orthorhombic K2Pt3S4 (Fddd, #70) was studied in r2SCAN, where its net magnetic moment μ equals 0.00 μB per atom.
trigonal MnO2 (P-3m1, #164) was studied in PBE, where its max. atomic moment equals 2.26 μB, its net magnetization equals 0.00 T and its energy of the lowest non-ferromagnetic order relative to the ferromagnetic state equals -63 meV per magnetic atom. In experiments on MnO2 (P42/mnm), the ordered moment is 2.34 μB (for Mn).
Within r²SCAN linear response, SrMn2Sb2 (P-3m1) is found to have a θ_CW (linear response) of -1174 K.
β-BiI (gap: HSE06, wavelength: 589, thickness: 500) was studied in r²SCAN+D4 with independent particles and HSE06's gap, where its high-frequency dielectric constant ε_∞ in the independent-particle approximation equals 9.24.
Within r2SCAN, monoclinic Zn2Mn3Si5N10 (Cm, #8) is found to have a net magnetic moment μ of 0.00 μB per atom.
ZnFeTiO4 (Imma) was studied in r²SCAN+U, where its computed min. direct gap equals 0.78 eV.
Na5LiO2S (P4/mmm) was studied in r²SCANh, where its net magnetic moment μ equals 0.00 μB per atom.
Within r2SCAN, rhombohedral Ru3RhGe4 (R3, #146) is found to have a volume per atom of 14.4 Å3/atom.